When ZrTiS4 [P-4m2] (at 2 GPa) is calculated with PBE, the calculated direct gap E_g,dir is 0.290 eV. When GaAl2P3 [P3m1] (-2.4% biaxial strain in the (0001) plane) is calculated with PBE0@PBE, the calculated direct gap E_g,dir is 4.074 eV. We ran PBEsol on MnSe [P63/mmc] (at 16 GPa) (remark: not the ground state; doubtful) and found that its c is 5.837 angstrom. As measured, MnSe (NiAs type, P63/mmc) at ambient pressure has a = 3.87, c = 6.3 Å (powder, 4.2 K, neutron diffraction). When Ga8Se5S3 [Pm] is calculated with HSE06@PBE, the calculated direct gap E_g,dir is 1.872 eV. We ran PBE on cubic AlFe2W [Fm-3m] (remark: not the ground state) and found that its bulk modulus B_0 is 240 GPa. We ran PET-OMat-S (machine-learned potential) on rhombohedral Al2Ga2In3As7 [R3m] (biaxial ε_∥ = -0.5%, (0001) plane) and found that its strain energy per atom is 0.513 meV per atom and its average in-plane stress (σ_xx + σ_yy)/2 (tensile > 0) is -0.622 GPa. We ran PBE+D3(BJ) on tetragonal CdSnO2 [P4mm] and found that its reciprocal of the direction-averaged inverse hole effective mass is 0.677 m_0. When tetragonal AlGaO3 [I4/mcm] is calculated with r2SCAN, the calculated direct gap E_g,dir is 0.993 eV. Experimentally, AlGaO3 (alloy, R-3c) has a band gap of 6.45 eV (film, XPS energy-loss onset).